Relaxed structures from a DFT study of interstitial Si in Te (P3121)

They can include metastable forms and reference structures, such as a clean host or a free molecule. Learned potentials proposed many of the starting structures, and made any amorphous part.

A periodic cell (SiTe54, charge +1, atomic moments summing to 0.6 μB), relaxed in r2SCAN+rVV10:
55
Lattice="-13.4167 0 0 -6.7084 -11.6192 0 -6.7084 3.8731 11.8911" pbc="T T T"
Te -11.801 -4.986 -0.001
Te -14.017 -1.214 0.029
Te -5.085 -1.184 0.037
Te -18.422 -8.659 0.205
Te -8.343 -7.299 1.793
Te -5.515 -3.812 1.949
Te -12.317 -7.74 1.995
Te -16.341 -7.635 1.97
Te -14.433 -3.864 2.009
Te -10.074 -3.854 2.012
Te -12.115 -0.296 1.974
Te -7.766 -0.026 1.956
Te -3.321 -0.013 1.977
Si -19.675 -8.54 2.469
Te -18.343 -6.791 3.888
Te -7.28 -2.785 3.901
Te -13.762 1.011 3.897
Te -9.483 1.014 3.93
Te -5.077 1.021 3.931
Te -14.048 -6.694 3.985
Te -16.167 -2.827 3.982
Te -11.857 -2.773 3.96
Te -9.888 -6.497 4.186
Te -9.632 -8.8 5.897
Te -7.309 -4.904 5.926
Te -9.531 -1.119 5.927
Te -14.047 -8.905 6.009
Te -11.791 -4.947 6.031
Te -14.048 -1.252 6.024
Te -18.477 -1.118 5.955
Te -18.463 -9.034 6.13
Te -16.177 -4.987 6.063
Te -16.6 -7.795 7.93
Te -21.266 -7.678 7.868
Te -18.944 -3.867 7.909
Te -9.907 -3.813 7.935
Te -16.681 -0.053 7.91
Te -12.166 -0.056 7.875
Te -7.713 -0.021 7.923
Te -12.223 -7.829 7.973
Te -14.402 -3.972 8.044
Te -11.748 -2.658 9.752
Te -13.939 1.126 9.807
Te -22.971 -6.712 9.857
Te -18.437 -6.748 9.863
Te -16.297 -2.946 9.884
Te -20.728 -2.777 9.852
Te -18.462 1.015 9.854
Te -9.47 1.051 9.869
Te -13.934 -6.778 9.95
Te -16.556 -5.202 11.716
Te -14.026 -0.935 11.8
Te -20.774 -4.953 11.883
Te -22.923 -1.063 11.883
Te -16.245 2.724 11.858

A periodic cell (SiTe117, charge -2), relaxed in r2SCAN+rVV10:
118
Lattice="11.1806 11.6192 5.9455 -11.1806 11.6192 -5.9455 -6.7084 11.6192 11.8911" pbc="T T T"
Te -10.038 11.597 -4.036
Te -7.23 12.513 -2.078
Te -5.05 16.434 -2.073
Te -5.108 8.726 -2.013
Te -9.545 16.494 -2
Te -7.097 18.177 -0.073
Te -2.78 18.329 -0.083
Te -5.119 6.68 -0.012
Te -0.655 6.775 -0.031
Te -7.321 10.537 -0.03
Te -2.876 10.584 -0.017
Te -9.528 14.413 -0.035
Te -5.086 14.406 -0.042
Te -0.645 14.399 -0.048
Te -11.748 18.295 0.02
Te -0.701 22.194 -0.022
Te -9.665 19.056 1.782
Te 3.373 3.875 1.912
Te -3.291 15.467 1.932
Te -5.338 19.293 1.926
Te -1.066 19.416 1.94
Te -1.14 3.958 2.014
Te -3.362 7.741 1.981
Te 1.137 7.75 1.976
Te 3.386 11.525 2.026
Te -5.562 11.595 1.968
Te -1.119 11.602 1.987
Te -7.733 15.412 1.957
Te 1.15 15.381 1.963
Te -12.241 15.456 1.994
Te 3.304 19.164 2.042
Te -3.296 23.285 1.961
Te -14.263 19.455 2.501
Te -10.876 21.047 3.339
Te -2.922 12.659 3.941
Te -5.066 16.534 3.904
Te -0.599 16.512 3.887
Te -7.14 20.341 3.88
Te -2.848 20.448 3.896
Te -5.055 24.312 3.942
Te -0.583 24.28 3.915
Te -2.961 5.005 4.025
Te -0.603 8.745 4.006
Te 3.93 8.684 3.953
Te -5.112 8.76 4.005
Te -7.319 12.607 3.99
Te 1.59 12.599 3.997
Te 6.081 12.602 3.978
Te -9.513 16.433 3.964
Te 3.838 16.425 3.962
Te 1.578 20.338 3.959
Si -12.784 20.029 4.596
Te -13.758 22.071 5.769
Te 6.138 10.54 5.949
Te -5.105 14.539 5.931
Te -0.745 14.463 5.935
Te -7.282 18.347 5.903
Te -2.896 18.303 5.948
Te 1.574 18.269 5.929
Te -9.38 22.238 5.908
Te -5.056 22.213 5.936
Te -0.639 22.209 5.896
Te -7.303 26.059 5.908
Te -2.849 26.101 5.927
Te 1.677 10.588 5.985
Te -2.916 10.688 5.998
Te -9.531 14.404 5.979
Te 3.844 14.38 5.96
Te 8.313 14.513 5.965
Te -11.963 18.078 6.011
Te -10.113 19.335 7.845
Te -10.031 26.992 7.804
Te 3.492 11.626 7.925
Te -1.435 12.096 7.945
Te -7.775 15.531 7.94
Te 1.127 15.466 7.903
Te 5.586 15.492 7.93
Te -3.379 15.793 7.863
Te 3.376 19.324 7.915
Te -1.094 19.37 7.901
Te -5.551 19.476 7.889
Te -12.08 23.128 7.888
Te 1.166 23.199 7.903
Te -3.273 23.256 7.924
Te -5.498 27.101 7.886
Te -5.551 11.673 7.983
Te -7.709 23.294 7.969
Te -3.299 13.13 9.822
Te -5.186 16.794 9.84
Te -7.392 12.68 9.917
Te 1.75 12.744 9.9
Te -0.66 16.523 9.871
Te 3.777 16.494 9.872
Te -9.581 16.552 9.906
Te 1.603 20.346 9.888
Te -2.85 20.417 9.888
Te -7.375 20.482 9.861
Te -0.581 24.222 9.911
Te -9.567 24.286 9.892
Te -5.027 24.284 9.92
Te -7.326 28.076 9.852
Te -2.841 27.991 9.982
Te -5.245 31.947 10.044
Te -0.743 14.405 11.774
Te -5.196 14.611 11.823
Te -2.868 18.339 11.858
Te 1.656 18.282 11.863
Te 6.179 18.39 11.938
Te -5.105 22.194 11.895
Te -0.599 22.156 11.898
Te 3.868 22.165 11.92
Te -2.835 25.877 11.941
Te -5.18 29.799 11.952
Te -1.017 19.312 13.825
Te 3.568 19.272 13.768
Te 1.182 23.184 13.872
Te -1.068 26.882 13.949
Te 1.686 20.343 15.753

A periodic cell (SiTe54, charge -2), relaxed in r2SCAN+rVV10 with forces of up to 0.21 eV/Å left:
55
Lattice="-13.4167 0 0 -6.7084 -11.6192 0 -6.7084 3.8731 11.8911" pbc="T T T"
Te -14.01 -8.667 0.001
Te -9.521 -8.665 0.024
Te -11.693 -4.918 0.024
Te -5.077 -0.885 0.07
Te -18.485 -9.009 0.407
Te -12.332 -1.245 1.53
Te -14.695 -3.964 1.909
Te -7.631 0.085 1.888
Te -7.759 -7.517 2.044
Te -5.559 -3.761 2
Te -12.223 -7.681 2.05
Te -16.63 -7.49 2.119
Te -9.914 -3.95 2.081
Te -3.26 0.16 2.085
Si -18.695 -10.609 2.416
Te -9.766 0.908 3.788
Te -20.716 -10.122 3.93
Te -16.259 -2.815 3.926
Te -14.092 -6.787 4.017
Te -9.656 -6.622 4.02
Te -18.527 -6.502 3.999
Te -7.296 -2.782 3.993
Te -5.127 1.089 4.023
Te -11.809 -3.171 4.099
Te -14.024 -0.777 5.772
Te -14.304 -9.037 5.865
Te -7.371 -4.922 5.943
Te -9.712 -8.761 5.99
Te -18.539 -8.636 5.991
Te -11.941 -5.332 6.004
Te -16.242 -4.837 5.99
Te -18.503 -1.05 6.03
Te -9.71 -1.438 6.098
Te -12.261 0.133 7.825
Te -12.168 -7.819 7.948
Te -21.116 -7.552 7.892
Te -7.89 0.058 7.881
Te -16.656 -7.598 7.951
Te -14.285 -3.752 7.958
Te -18.797 -3.718 8.011
Te -9.919 -3.732 7.998
Te -16.595 0.106 7.959
Te -22.864 -6.534 9.833
Te -11.785 -2.882 9.843
Te -9.809 0.951 9.759
Te -13.935 1.278 9.81
Te -13.963 -6.794 9.877
Te -18.41 -6.506 9.877
Te -20.564 -2.664 9.908
Te -16.086 -2.708 9.886
Te -18.378 1.09 9.883
Te -7.785 2.631 11.606
Te -9.825 -1.229 11.824
Te -15.965 2.94 11.756
Te -14.053 -0.929 11.884

A periodic cell (SiTe117, charge -2), relaxed in r2SCAN+rVV10:
118
Lattice="11.1806 11.6192 5.9455 -11.1806 11.6192 -5.9455 -6.7084 11.6192 11.8911" pbc="T T T"
Si -9.757 12.669 -3.419
Te -7.503 12.209 -2.226
Te -5.046 8.811 -1.992
Te -5.099 16.498 -2.015
Te -9.577 16.609 -1.944
Te -1.015 22.032 -0.246
Te -5.142 14.404 -0.061
Te -2.971 18.224 -0.052
Te -5.057 6.739 -0.011
Te -0.601 6.702 -0.044
Te -2.811 10.585 -0.014
Te -0.596 14.421 0.003
Te -9.607 14.553 0.03
Te -7.256 18.286 -0.041
Te -11.798 18.355 -0.008
Te -7.381 10.434 0.159
Te 1.214 22.053 1.443
Te 1.177 7.75 1.933
Te -3.359 15.421 1.929
Te -1.188 19.23 1.918
Te -9.94 19.292 1.924
Te -5.507 19.336 1.94
Te -1.143 3.972 2.033
Te 3.444 4.019 2.043
Te -3.286 7.78 1.976
Te -5.613 11.585 2.009
Te -1.027 11.601 1.971
Te 3.436 11.59 1.962
Te 1.175 15.443 1.994
Te -12.268 15.535 1.991
Te -7.771 15.499 1.983
Te 3.498 19.195 2.035
Te -14.44 19.374 2.02
Te -3.33 23.253 1.967
Te 3.894 8.706 3.904
Te -0.574 8.791 3.94
Te -5.078 16.523 3.937
Te -2.867 20.375 3.929
Te -11.666 20.465 3.942
Te -2.957 5.008 4.011
Te -5.066 8.818 3.982
Te -2.811 12.632 3.956
Te 1.673 12.606 3.965
Te 6.088 12.622 3.953
Te -7.359 12.654 4.002
Te -0.633 16.463 3.961
Te 3.898 16.481 3.982
Te -9.537 16.553 3.97
Te 1.645 20.163 4.024
Te -7.302 20.444 3.962
Te -5.075 24.289 3.979
Te -0.653 24.578 3.997
Te -13.546 22.201 5.83
Te -0.537 22.342 5.83
Te 1.699 10.525 5.941
Te 6.068 10.545 5.931
Te -2.79 10.585 5.945
Te -5.071 14.467 5.927
Te -2.833 18.32 5.918
Te -11.732 18.392 5.946
Te -7.254 18.385 5.938
Te -9.285 22.147 5.922
Te -0.57 14.399 5.95
Te 3.913 14.41 5.96
Te -9.485 14.517 5.973
Te 8.332 14.481 5.953
Te 1.703 18.164 6.037
Te -5.009 22.198 5.954
Te -7.281 26.082 5.984
Te -2.985 26.198 6.015
Te -11.811 23.3 7.717
Te -1.028 19.369 7.845
Te -5.555 11.585 7.936
Te -0.952 11.601 7.878
Te 3.492 11.577 7.915
Te -3.287 15.479 7.92
Te 5.655 15.503 7.937
Te -9.94 19.378 7.934
Te -5.464 19.441 7.886
Te -7.571 23.233 7.929
Te 1.197 23.244 7.894
Te -3.202 23.279 7.91
Te -9.969 27.085 7.912
Te 1.19 15.377 7.967
Te -7.621 15.526 7.971
Te 3.473 19.218 8.004
Te -5.518 27.158 7.967
Te -2.821 20.358 9.836
Te -7.346 12.594 9.907
Te -2.718 12.637 9.869
Te 1.726 12.62 9.911
Te -5.064 16.416 9.89
Te -9.489 16.519 9.904
Te -0.617 16.501 9.894
Te 3.855 16.531 9.923
Te 1.648 20.323 9.899
Te -7.253 20.411 9.868
Te -9.453 24.252 9.882
Te -5.004 24.273 9.893
Te -0.592 24.28 9.888
Te -7.353 28.127 9.943
Te -2.84 28.163 9.951
Te -5.043 31.939 9.961
Te -2.983 18.204 11.74
Te -0.625 22.181 11.834
Te -0.572 14.425 11.879
Te 1.595 18.258 11.864
Te 6.092 18.38 11.937
Te -5.047 22.189 11.86
Te 3.856 22.185 11.904
Te -2.808 26.085 11.912
Te -5.038 29.879 11.929
Te -5.106 14.221 12.318
Te -1.135 19.271 13.738
Te 1.139 23.201 13.837
Te 3.34 19.316 13.866
Te -1.008 27.105 13.869
Te 1.402 20.259 15.755

A periodic cell (SiTe54, charge -2), relaxed in r2SCAN+rVV10:
55
Lattice="-13.4167 0 0 -6.7084 -11.6192 0 -6.7084 3.8731 11.8911" pbc="T T T"
Te -13.92 -8.815 0.026
Te -9.544 -8.775 0.018
Te -14.258 -1.471 0.227
Te -17.943 -10.812 1.743
Te -16.749 -7.53 1.873
Te -10.097 -3.746 1.934
Te -12.184 -7.665 2.016
Te -7.764 -7.659 1.992
Te -14.623 -4.124 2.008
Te -5.574 -3.808 1.964
Te -3.252 -0.009 1.999
Te -7.343 0.089 2.131
Si -12.987 -0.762 2.315
Te -11.995 -2.693 3.802
Te -18.467 -6.734 3.925
Te -13.984 -6.709 3.973
Te -9.526 -6.623 3.961
Te -16.3 -2.971 3.975
Te -7.271 -2.77 3.971
Te -14.217 0.778 3.95
Te -4.939 1.154 3.985
Te -9.015 1.147 4.129
Te -18.536 -8.96 5.853
Te -9.597 -8.73 5.948
Te -13.954 -8.987 6.048
Te -16.296 -5.076 5.984
Te -20.723 -4.933 5.967
Te -9.465 -1.185 5.999
Te -18.429 -1.031 5.986
Te -11.87 -5.068 6.066
Te -14.124 -1.16 6.075
Te -12.177 0.12 7.835
Te -16.622 -7.758 7.911
Te -21.055 -7.705 7.899
Te -18.902 -3.814 7.923
Te -10.078 -3.803 7.889
Te -14.414 -3.912 7.959
Te -7.768 -0.099 7.962
Te -16.662 0.098 7.978
Te -12.2 -7.709 8.107
Te -11.928 -2.58 9.725
Te -18.366 -6.681 9.823
Te -9.736 0.987 9.76
Te -22.729 -6.633 9.872
Te -20.691 -2.805 9.887
Te -16.215 -2.817 9.878
Te -18.542 1.115 9.862
Te -14.033 -6.866 9.994
Te -14.173 1.27 9.957
Te -11.936 -4.773 11.69
Te -9.791 -1.188 11.794
Te -15.945 2.804 11.795
Te -11.788 2.822 11.833
Te -18.524 -1.036 11.864
Te -14.121 -0.932 11.888

A periodic cell (SiTe117, charge -2), relaxed in r2SCAN+rVV10:
118
Lattice="11.1806 11.6192 5.9455 -11.1806 11.6192 -5.9455 -6.7084 11.6192 11.8911" pbc="T T T"
Te -8.92 12.497 -4.712
Te -5.044 8.746 -1.954
Te -7.071 12.484 -1.966
Te -5.139 16.413 -1.997
Te -9.632 16.647 -2.021
Te -0.655 6.856 -0.094
Te -9.568 14.489 -0.127
Te -7.28 18.262 -0.078
Te -5.075 6.703 0.033
Te -2.806 10.62 0.023
Te -5.113 14.312 -0.024
Te -0.586 14.444 0.036
Te -2.94 18.168 -0.033
Te -11.826 18.327 -0.017
Te -7.164 10.564 0.081
Te -0.803 21.896 0.129
Te 3.296 4.243 1.836
Te -1.09 3.977 1.941
Te 1.134 7.82 1.926
Te -7.812 15.439 1.91
Te -12.255 15.493 1.937
Te -9.961 19.274 1.899
Te -5.545 19.299 1.908
Te -3.363 23.2 1.948
Te -3.29 7.789 1.993
Te -1.023 11.649 2.015
Te 3.405 11.618 1.984
Te -3.326 15.445 2.001
Te 1.19 15.467 2.043
Te -1.156 19.201 1.967
Te 3.336 19.339 1.98
Te -14.468 19.391 2.026
Te -5.449 11.628 2.086
Si 0.618 22.571 2.175
Te 1.473 20.619 3.738
Te 3.867 8.712 3.905
Te -9.542 16.524 3.927
Te -7.334 20.427 3.875
Te -0.646 24.045 3.858
Te -5.107 24.358 3.889
Te -2.888 4.928 3.951
Te -5.055 8.804 4.007
Te -0.624 8.799 3.96
Te -7.32 12.649 4.01
Te 1.636 12.615 4
Te -2.807 12.66 4.024
Te 6.065 12.651 3.957
Te -5.11 16.485 3.964
Te -0.575 16.472 4.034
Te -2.891 20.317 3.967
Te -11.719 20.381 4.014
Te 3.779 16.605 4.052
Te 6.032 10.563 5.909
Te -9.538 14.462 5.945
Te 8.323 14.484 5.938
Te -7.316 18.418 5.897
Te -13.592 21.862 5.942
Te -0.659 22.093 5.948
Te -9.412 22.208 5.928
Te -5.104 22.27 5.878
Te -7.295 26.134 5.938
Te -2.89 26.107 5.909
Te 1.628 10.505 5.962
Te -7.32 10.601 5.999
Te -2.847 10.574 5.992
Te -0.583 14.383 6.028
Te -5.089 14.475 5.996
Te 3.859 14.476 5.964
Te -11.756 18.269 5.992
Te -2.84 18.278 5.956
Te 1.685 18.293 5.992
Te -5.573 19.653 7.8
Te 3.421 11.605 7.899
Te -7.776 15.511 7.931
Te 5.662 15.53 7.922
Te -9.981 19.328 7.941
Te -0.98 19.293 7.883
Te 3.423 19.345 7.934
Te 1.14 23.213 7.879
Te -7.675 23.343 7.903
Te -3.32 23.312 7.874
Te -10.014 27.078 7.924
Te -5.51 27.148 7.925
Te -5.581 11.582 8.05
Te -1.027 11.561 7.973
Te 1.196 15.374 7.997
Te -3.374 15.551 7.987
Te -11.89 23.075 7.957
Te -5.17 16.977 9.699
Te -2.765 20.477 9.807
Te -7.346 20.601 9.832
Te 1.65 12.686 9.881
Te -0.615 16.428 9.939
Te -9.579 16.531 9.898
Te 3.886 16.589 9.896
Te 1.626 20.375 9.904
Te -9.488 24.317 9.921
Te -5.062 24.333 9.887
Te -0.607 24.274 9.88
Te -7.316 28.122 9.923
Te -2.807 28.136 9.895
Te -2.786 12.409 10.019
Te -5.088 31.984 9.964
Te -7.336 12.491 10.09
Te -5.262 14.957 11.702
Te -2.907 18.421 11.792
Te -0.6 14.373 11.914
Te 1.609 18.297 11.86
Te 6.103 18.37 11.931
Te -5.077 22.248 11.865
Te -0.615 22.218 11.875
Te -2.821 26.088 11.9
Te -5.091 29.876 11.888
Te -1.058 19.328 13.805
Te 3.361 19.326 13.87
Te 1.154 23.228 13.89
Te -1.103 27.147 13.911
Te 1.492 20.238 15.806

A periodic cell (SiTe54, charge -1, atomic moments summing to 0.6 μB), relaxed in r2SCAN+rVV10 with forces of up to 0.10 eV/Å left:
55
Lattice="-13.4167 0 0 -6.7084 -11.6192 0 -6.7084 3.8731 11.8911" pbc="T T T"
Te -9.656 -8.792 0.152
Si -11.823 -7.538 0.826
Te -5.526 -3.883 1.947
Te -10.026 -3.84 1.934
Te -7.831 -0.052 1.922
Te -12.231 0.057 1.942
Te -16.68 -7.701 1.982
Te -14.458 -3.852 1.958
Te -3.347 -0.151 1.993
Te -7.615 -7.596 2.112
Te -11.933 -7.891 3.253
Te -18.476 -6.655 3.905
Te -7.221 -2.893 3.949
Te -16.261 -2.767 3.855
Te -11.735 -2.794 3.885
Te -9.509 1.045 3.906
Te -13.995 1.055 3.906
Te -5.091 0.673 4.045
Te -14.324 -6.474 4.121
Te -9.128 -6.512 4.153
Te -18.547 -8.884 5.949
Te -16.345 -4.956 5.874
Te -11.82 -4.924 5.935
Te -14.034 -1.103 5.928
Te -9.543 -1.064 5.934
Te -14.141 -8.714 6.039
Te -20.642 -5.11 5.975
Te -18.539 -1.427 5.994
Te -22.992 -8.971 6.107
Te -16.765 -7.75 7.905
Te -12.282 -7.542 7.874
Te -9.973 -3.825 7.886
Te -14.429 -3.722 7.912
Te -16.758 0.139 7.904
Te -12.223 0.051 7.892
Te -7.715 0.076 7.917
Te -21.177 -7.752 7.977
Te -18.778 -3.938 8.053
Te -14.042 -6.555 9.813
Te -20.671 -2.851 9.793
Te -11.707 -2.771 9.846
Te -16.154 -2.59 9.763
Te -18.556 1.261 9.777
Te -23.007 -6.653 9.861
Te -18.53 -6.711 9.867
Te -13.979 1.076 9.852
Te -9.512 1.092 9.851
Te -14.064 -1.15 11.849
Te -16.404 2.758 11.803
Te -7.296 2.844 11.848
Te -20.583 -4.889 11.87
Te -11.78 -4.918 11.869
Te -18.527 -1.218 11.854
Te -22.948 -1.077 11.851
Te -11.862 2.642 11.869

A periodic cell (SiTe54, charge -1, atomic moments summing to 0.6 μB), relaxed in r2SCAN+rVV10 with forces of up to 0.16 eV/Å left:
55
Lattice="-13.4167 0 0 -6.7084 -11.6192 0 -6.7084 3.8731 11.8911" pbc="T T T"
Te -9.526 -8.866 0.016
Te -5.132 -8.831 0.005
Te -9.501 -1.119 0.046
Te -5.168 -1.07 0.013
Te -13.891 -8.672 0.096
Te -12.34 -0.137 1.847
Te -3.118 -0.147 1.806
Te -14.516 -3.885 1.915
Te -5.622 -3.819 1.875
Te -7.758 -7.736 1.99
Te -16.824 -7.614 1.986
Te -12.034 -7.471 1.995
Te -10.019 -3.985 1.987
Si -8.471 -0.856 2.347
Te -13.99 -10.361 2.958
Te -7.449 -2.807 3.848
Te -10.047 0.634 3.775
Te -18.563 -6.564 3.937
Te -13.864 -6.588 3.936
Te -11.793 -2.98 3.942
Te -16.256 -2.841 3.888
Te -14.01 0.958 3.879
Te -9.433 -6.709 4.016
Te -4.495 1.033 3.972
Te -18.498 -8.71 5.932
Te -16.284 -4.932 5.913
Te -14.056 -1.142 5.923
Te -13.827 -8.777 5.953
Te -11.777 -5.05 6.003
Te -18.494 -1.207 6.003
Te -22.83 -8.915 6.084
Te -20.77 -5.069 6.086
Te -9.647 -1.372 6.115
Te -16.706 -7.709 7.896
Te -14.482 -3.859 7.914
Te -18.915 -3.809 7.902
Te -16.697 -0.055 7.943
Te -12.275 -0.021 7.89
Te -7.848 -0.02 7.886
Te -21.089 -7.748 8.049
Te -12.18 -7.716 7.981
Te -9.921 -3.974 7.992
Te -18.559 1.035 9.799
Te -9.694 0.987 9.819
Te -14.087 1.098 9.8
Te -18.394 -6.656 9.888
Te -14.025 -6.709 9.881
Te -22.852 -6.643 9.939
Te -11.816 -2.864 9.869
Te -20.701 -2.821 9.888
Te -16.232 -2.797 9.869
Te -7.467 2.633 11.745
Te -18.545 -1.071 11.837
Te -14.102 -1.134 11.843
Te -9.692 -1.126 11.865

A periodic cell (SiTe54, charge -1, atomic moments summing to 0.6 μB), relaxed in r2SCAN+rVV10 with forces of up to 0.19 eV/Å left:
55
Lattice="-13.4167 0 0 -6.7084 -11.6192 0 -6.7084 3.8731 11.8911" pbc="T T T"
Te -9.641 -9.279 0.089
Te -13.953 -1.01 0.051
Te -7.495 -5.579 0.213
Te -5.673 -3.856 1.886
Te -12.203 -7.709 1.954
Te -16.59 -7.633 2.011
Te -10.036 -3.92 1.951
Te -14.41 -3.781 1.982
Te -7.663 -7.87 2.106
Te -3.041 0.018 2.106
Te -12.029 0.112 2.083
Te -7.596 0.074 2.128
Te -5.071 1.047 3.829
Te -13.953 -6.661 3.926
Te -18.314 -6.605 3.949
Te -7.404 -2.925 3.888
Te -11.761 -2.848 3.907
Te -16.172 -2.731 3.904
Te -9.527 -6.763 3.966
Te -13.787 1.131 4.017
Te -9.465 1.147 3.963
Te -9.659 -8.942 5.785
Te -5.29 -1.113 5.807
Te -18.484 -8.918 5.94
Te -14.072 -8.899 5.925
Te -11.846 -5.06 5.881
Te -16.282 -5.036 5.921
Te -13.997 -1.246 5.925
Te -20.737 -5.06 5.995
Te -9.642 -1.147 6.04
Te -16.913 -0.05 7.758
Te -12.012 -0.13 7.755
Te -16.618 -7.697 7.928
Te -12.189 -7.706 7.914
Te -14.483 -3.896 7.929
Te -18.91 -3.788 7.881
Te -9.934 -3.794 7.857
Te -7.725 0.076 7.954
Te -21.129 -7.639 8.136
Te -14.29 0.16 9.657
Te -23.058 -6.351 9.762
Te -20.674 -2.776 9.826
Te -11.684 -2.785 9.837
Te -18.54 1.062 9.781
Te -13.917 -6.684 9.907
Te -18.289 -6.588 9.911
Te -9.529 1.108 9.871
Te -16.245 -3.074 9.953
Si -14.104 2.514 10.364
Te -12.036 2.715 11.794
Te -16.158 2.878 11.829
Te -25.11 -4.904 11.88
Te -20.746 -4.913 11.86
Te -18.547 -1.085 11.855
Te -9.534 -0.997 11.884

A periodic cell (SiTe54, charge +1, atomic moments summing to 0.6 μB), relaxed in r2SCAN+rVV10 with forces of up to 0.11 eV/Å left:
55
Lattice="-13.4167 0 0 -6.7084 -11.6192 0 -6.7084 3.8731 11.8911" pbc="T T T"
Te -14.142 -8.807 0.055
Si -16.336 -8.963 1.491
Te -7.653 -0.264 1.907
Te -3.288 -0.049 1.942
Te -7.806 -7.783 1.967
Te -9.997 -3.925 1.978
Te -5.644 -3.861 2.001
Te -14.338 -3.704 1.953
Te -12.259 -0.113 1.95
Te -12.201 -7.764 2.075
Te -16.543 -6.658 2.398
Te -9.471 1.047 3.667
Te -9.582 -6.778 3.92
Te -11.747 -2.875 3.946
Te -16.183 -2.783 3.897
Te -7.422 -2.796 3.946
Te -5.056 0.941 3.909
Te -13.991 0.982 3.908
Te -13.801 -6.675 4.082
Te -18.801 -6.462 4.195
Te -22.999 -8.946 5.945
Te -18.461 -8.739 5.898
Te -18.494 -1.165 5.927
Te -13.989 -1.1 5.936
Te -9.543 -1.097 5.933
Te -14.005 -8.876 5.986
Te -11.747 -5.022 6.002
Te -7.484 -5.004 5.959
Te -16.203 -4.848 5.974
Te -7.714 -0.064 7.843
Te -21.168 -7.875 7.879
Te -16.702 -7.658 7.894
Te -19.024 -3.885 7.921
Te -16.674 -0.058 7.91
Te -12.151 -0.058 7.886
Te -12.238 -7.795 7.973
Te -9.961 -3.935 7.992
Te -14.409 -3.837 7.95
Te -22.939 -6.824 9.838
Te -14.07 -6.744 9.841
Te -20.766 -2.707 9.779
Te -13.966 0.975 9.817
Te -9.503 1.101 9.753
Te -18.5 -6.758 9.859
Te -16.244 -2.838 9.857
Te -18.447 0.984 9.859
Te -11.665 -2.952 9.967
Te -9.478 -0.883 11.797
Te -16.248 2.647 11.848
Te -11.775 2.706 11.843
Te -7.37 2.751 11.844
Te -25.114 -5.203 11.88
Te -16.293 -4.969 11.88
Te -18.491 -1.11 11.881
Te -14.056 -1.113 11.869

A periodic cell (SiTe54), relaxed in r2SCAN+rVV10:
55
Lattice="-13.4167 0 0 -6.7084 -11.6192 0 -6.7084 3.8731 11.8911" pbc="T T T"
Te -13.942 -8.779 0.049
Te -9.567 -8.751 0.01
Te -14.275 -1.426 0.142
Te -17.832 -11.084 1.597
Te -16.729 -7.573 1.942
Te -10.089 -3.789 1.92
Te -7.8 -7.66 2
Te -12.18 -7.649 2.03
Te -14.631 -4.113 2.012
Te -5.578 -3.817 1.968
Te -3.232 -0.029 1.965
Te -7.329 0.157 2.21
Si -12.977 -0.944 2.266
Te -11.972 -2.845 3.834
Te -18.486 -6.657 3.934
Te -13.97 0.809 3.852
Te -13.993 -6.702 3.985
Te -9.548 -6.631 3.972
Te -16.292 -2.932 3.973
Te -7.305 -2.805 3.956
Te -4.908 1.138 3.99
Te -9.069 1.208 4.145
Te -18.52 -8.787 5.902
Te -9.561 -8.783 5.924
Te -16.313 -5.008 5.996
Te -7.345 -4.926 5.958
Te -14.062 -1.158 6.012
Te -18.498 -1.071 5.974
Te -9.603 -1.09 6.024
Te -13.971 -8.934 6.05
Te -11.863 -5.104 6.074
Te -12.168 0.11 7.845
Te -21.078 -7.687 7.898
Te -18.926 -3.8 7.932
Te -10.082 -3.792 7.901
Te -16.716 0.055 7.936
Te -16.628 -7.709 7.96
Te -14.448 -3.877 7.958
Te -7.792 -0.037 7.989
Te -12.197 -7.699 8.076
Te -22.778 -6.53 9.819
Te -11.932 -2.655 9.801
Te -9.686 0.978 9.819
Te -14.04 1.093 9.836
Te -18.397 -6.645 9.87
Te -20.697 -2.808 9.903
Te -16.246 -2.783 9.879
Te -18.52 1.081 9.875
Te -14.033 -6.831 9.957
Te -11.845 -4.79 11.709
Te -9.78 -1.183 11.847
Te -16.047 2.954 11.831
Te -18.537 -1.08 11.865
Te -14.105 -1.006 11.877
Te -11.806 2.848 11.877
